{"compound": "monoclinic Hf1 S4 Sn1", "space_group": "P2/m", "system": "+3% biaxial strain in the (100) plane, other dimensions held", "method": "PBE+D3(BJ)", "remark": "without LO-TO splitting", "top optical phonon [cm⁻¹]": 308}
{"compound": "orthorhombic Mo3 Te8 Ti1", "space_group": "Imm2", "method": "rev-vdW-DF2", "density [g/cm³]": 7.372, "mean distance to the nearest neighbour [Å]": 2.737, "lattice constant a [Å]": 3.569, "lattice constant b [Å]": 27.54, "lattice constant c [Å]": 6.219, "mean distance from the Ti site to its 6 nearest neighbours [Å]": 2.762}
{"compound": "monoclinic Al1 As2 Ga3 P2", "space_group": "Pm", "system": "+0.8% biaxial strain in the (001) plane", "method": "GFN1-xTB (tight binding)", "energy relative to the unstrained cell [meV/atom]": 1.119, "mean in-plane stress, positive in tension [GPa]": 0.993}
{"compound": "orthorhombic Mg5 O6 Zn1", "space_group": "Amm2", "method": "RPBE+D3", "remark": "doubtful: it includes the strain energy of another functional's geometry", "energy of formation [eV per atom]": -2.4}
{"compound": "hexagonal Mo2 N3 Nb1", "space_group": "P-6m2", "system": "-1% biaxial strain in the (10-10) plane", "method": "DFT-r2SCAN", "volume [Å³ per atom]": 10}
{"compound": "TaSbO5", "space_group": "Pm", "method": "vdW-DF-C09", "energy of formation [eV per atom]": -2.0}
{"compound": "Ge2SSe", "space_group": "R-3m", "method": "TPSS", "volume [Å³ per atom]": 21}
{"compound": "monoclinic Ir1 Si4 Ti3", "space_group": "Pm", "system": "-3% uniaxial strain along [001]", "method": "DFT-PBEsol", "density of states within about 0.2 eV of the Fermi level [states/eV per atom]": 0.544, "energy relative to the unstrained cell [meV/atom]": 5.387, "uniaxial stress, positive in tension [GPa]": -4.102}
{"compound": "rhombohedral Ag2 Bi1 O6 Sb1", "space_group": "R3", "method": "PBE+D3", "remark": "doubtful: it includes the strain energy of another functional's geometry", "energy of formation [eV per atom]": -0.8}
{"compound": "CuAu-ordered GaP0.5As0.5", "space_group": "P-4m2", "system": "on the lattice of Al2PAs", "method": "AM05", "calculated band gap [eV]": 1.0, "experimental value": "unstrained GaP0.5As0.5 (alloy, F-43m): band gap 2.0 eV (300 K)"}
{"compound": "tetragonal N2 Sr1", "space_group": "I4/mmm", "method": "DFT-PBE", "density of states within about 0.2 eV of the Fermi level [states/eV per atom]": 0.523, "mean Fermi velocity [10⁵ m/s]": 4.997}
{"compound": "orthorhombic O6 Sr2 Ti1 Zr1", "space_group": "Amm2", "method": "DFT-PBE", "volume [Å³ per atom]": 14}
{"compound": "cubic SrTiO3", "system": "-1% uniaxial strain along [110]", "method": "DFT-PBE", "energy relative to the unstrained cell [meV/atom]": 1.110, "uniaxial stress, positive in tension [GPa]": -2.737}
{"compound": "CdZnBi4", "space_group": "F222", "method": "DFT-PBE", "remark": "without LO-TO splitting", "top optical phonon [cm⁻¹]": 127}
{"compound": "monoclinic ordered AlAs0.5Sb0.5", "space_group": "Cm", "system": "Cm order with 61% unlike pairs", "method": "DFT-r2SCAN", "hole mass (harmonic mean over directions) [m_e]": 0.222}
{"compound": "hexagonal Ge1 Te1", "space_group": "P-6m2", "method": "DFT-PBE", "density of states within about 0.2 eV of the Fermi level [states/eV per atom]": 0.421, "mean Fermi velocity [10⁵ m/s]": 7.281}
{"compound": "monoclinic In1 N4 Sc1 Y2", "space_group": "Cm", "system": "+1% biaxial strain in the (001) plane", "method": "DFT-r2SCAN", "energy relative to the unstrained cell [meV/atom]": 2.816, "mean in-plane stress, positive in tension [GPa]": 3.246}
{"compound": "H2CdO2", "space_group": "P-3m1", "method": "DFT (LDA)", "calculated band gap [eV]": 1.5, "experimental value": "H2CdO2 (P-3m1): band gap 4.45 eV (nanostructure, 40 nm, optical absorption)"}
{"compound": "orthorhombic Ge2 O8 Si1 Zr1", "space_group": "Cmmm", "system": "+0.8% biaxial strain in the (001) plane", "method": "GLLB-SC", "calculated band gap [eV]": 4.3}
{"compound": "B2 CsBr", "method": "DFT-PBE", "volume [Å³ per atom]": 42}
{"compound": "orthorhombic Hf1 O6 Pb2 Ti1", "space_group": "Pmm2", "method": "DFT-PBEsol", "lattice constant a [Å]": 4.024, "lattice constant b [Å]": 7.945, "lattice constant c [Å]": 4.202, "density [g/cm³]": 9.105, "mean distance to the nearest neighbour [Å]": 2.041, "shortest distance from Pb to another atom [Å]": 2.473}
{"compound": "Cl2 Co1", "system": "isolated sheet, +1.2% biaxial strain in its plane", "method": "DFT-HSE06", "electron affinity [eV]": 4.0}
{"compound": "trigonal Ge2 Sb1 Sc1 Te5", "space_group": "P3m1", "system": "+3% biaxial strain in the (0001) plane, other dimensions held", "method": "DFT-HSE06", "calculated band gap [eV]": 0.7}
{"compound": "trigonal ordered Si0.5Sn0.5", "space_group": "P-3m1", "method": "PET-OMat-S (machine-learned potential)", "volume [Å³ per atom]": 28}
{"compound": "orthorhombic Nb1 S8 Ta1 W2", "space_group": "Pmm2", "system": "+4.5% biaxial strain in the (010) plane", "method": "DFT (LDA)", "volume [Å³ per atom]": 19}
{"compound": "trigonal Al1 Ga2 N3", "space_group": "P3m1", "system": "at 16 GPa", "method": "DFT-PBEsol", "volume [Å³ per atom]": 10}
{"compound": "trigonal Hf1 S6 Sn1 Zr1", "space_group": "P3m1", "method": "PBE+D3(BJ)", "volume [Å³ per atom]": 22}
{"compound": "YInO3", "space_group": "R3c", "method": "DFT-HSE06", "calculated smallest direct gap [eV]": 4.258}
{"compound": "rock-salt TaC", "method": "DFT-r2SCAN", "lattice constant a [Å]": 4.462, "density [g/cm³]": 14.43, "mean distance to the nearest neighbour [Å]": 2.231, "shortest distance from Ta to another atom [Å]": 2.231, "experimental value": "a = 4.455 Å, density 14.65 g/cm³ (NaCl type, X-ray)"}
{"compound": "HfTi2ZrO8", "space_group": "Pmm2", "method": "DFT-PBE", "remark": "doubtful: it includes the strain energy of another functional's geometry", "energy of formation [eV per atom]": -3.3}
{"compound": "Se2 Zr1", "system": "isolated sheet", "method": "rSCAN", "electron affinity [eV]": 5.6}
{"compound": "CuCdAlO3", "space_group": "P3m1", "method": "DFT-r2SCAN", "calculated band gap [eV]": 0.0}